First-principles data

Calculations on half-Heusler ErPdBi with BLYP yield an elastic constant C33 of 106 GPa, an elastic constant C44 of 33.7 GPa and an elastic constant C66 of 33.7 GPa. With RPBE, we obtain for Ba2YInSe5 in Cmc21 a volume of 32.4 Å³/atom. Experiment gives it a volume of 29.37 Å³/atom (153 K, diffraction).